Compound & Symmetry & Functional & Result & lab value \\
\hline
Pb31TeSe32 & C2/m & HSEsol & net magnetic moment μ 0.00 μ_B/atom & - \\
AlH3 & Fd-3m & hybrid DFT (HSE06) & theoretical bandgap energy 4.31 eV & AlH3 (R-3c): optical gap 3.72 eV (powder, UV-vis diffuse reflectance absorption edge) \\